Q: What does PBEsol give for Ti2PtNiSi4 [Pm, No. 6]?
A: The cell volume per atom is 15 A^3/atom.

Q: What does PBE give for VMn2BAs [Cmcm]?
A: The cell volume per atom is 12 A^3/atom.

Q: What does PBE give for Si2CGe [R3m, No. 160] (+0.75% uniaxial strain along [11-20])?
A: The cell volume per atom is 15 A^3/atom.

Q: What does PET-MAD-S 1.6 (machine-learned potential) give for CoAuSe4 [P21/c] (-2% biaxial strain in the (001) plane)?
A: The cell volume per atom is 19 A^3/atom.

Task: estimate the rSCAN result for SnHgSeTe [Pmm2, No. 25] (+3% uniaxial strain along [010]).
Answer: cell volume per atom 29 A^3/atom

Q: What does MACE-MPA-0 (machine-learned potential) give for Sr2HfZrO6 [I4/m]?
A: The cell volume per atom is 14 A^3/atom.

In the lab, unstrained Sb (R-3m) shows a volume of 29.96 Å³/atom (4 K, diffraction).
Task: estimate the LDA result for rhombohedral Sb [R-3m] (+1.2% biaxial strain in the (0001) plane).
Answer: cell volume per atom 29 A^3/atom

Q: What does rSCAN give for Ni2CuAl5 [Pm]?
A: The cell volume per atom is 13 A^3/atom.

Q: What does PBE give for Fe3Pt6Ni2Ag [C2/m, No. 12] (-1.2% biaxial strain in the (010) plane)?
A: The cell volume per atom is 14 A^3/atom.

Task: estimate the PBE result for Mo2Co [Fm-3m, No. 225] (remark: not the ground state).
Answer: cell volume per atom 16 A^3/atom

Task: estimate the PBE+D3 result for Li2GaAlO4 [C2/m, No. 12].
Answer: cell volume per atom 9 A^3/atom

Task: estimate the rVV10 result for CuAg2Sn [Fm-3m, No. 225].
Answer: cell volume per atom 18 A^3/atom

Task: estimate the PBE+U result for Cd2FeNiO5 [Ima2].
Answer: cell volume per atom 12 A^3/atom

In the lab, unstrained Ni2MnSn (Fm-3m) shows a volume of 13.85 Å³/atom (diffraction).
Task: estimate the MACE-MPA-0 (machine-learned potential) result for Heusler Ni2MnSn (-2.25% biaxial strain in the (111) plane).
Answer: cell volume per atom 14 A^3/atom

Measurements on Na (Im-3m) find a volume of 37.98 Å³/atom (78 K, diffraction).
Q: What does PW91 give for body-centered cubic Na?
A: The cell volume per atom is 37 A^3/atom.

Experiment gives unstrained Cu2HgGeS4 (I-42m) a volume of 19.84 Å³/atom (diffraction).
Task: estimate the r²SCAN result for stannite Cu2HgGeS4 [I-42m] (+2% biaxial strain in the (001) plane).
Answer: cell volume per atom 20 A^3/atom

Task: estimate the WC result for ordered In0.75Al0.25P [P-43m, No. 215] (+2.4% biaxial strain in the (001) plane).
Answer: cell volume per atom 24 A^3/atom

Task: estimate the PBE result for Si8C7Ge [Pm, No. 6] (+2.4% uniaxial strain along [001]).
Answer: cell volume per atom 12 A^3/atom

Task: estimate the r²SCAN+D3(BJ) result for CuAsPCl [P3m1].
Answer: cell volume per atom 19 A^3/atom

Task: estimate the PBE result for ordered Al0.5Ga0.5 [P4/mmm, No. 123].
Answer: cell volume per atom 18 A^3/atom

Task: estimate the PBE result for Pb2SnSe4 [Ama2, No. 40].
Answer: cell volume per atom 31 A^3/atom

Task: estimate the PET-OMAD-S (machine-learned potential) result for ordered Hf0.25Zr0.75N [P-3m1, No. 164] (P-3m1 order with 25% unlike pairs).
Answer: cell volume per atom 12 A^3/atom

Task: estimate the PBE result for Zr2Ta2WRe [C2/m, No. 12].
Answer: cell volume per atom 19 A^3/atom

In the lab, Cu (Fm-3m) shows a volume of 11.81 Å³/atom (diffraction).
Task: estimate the PBEsol result for Cu [Fm-3m, No. 225].
Answer: cell volume per atom 11 A^3/atom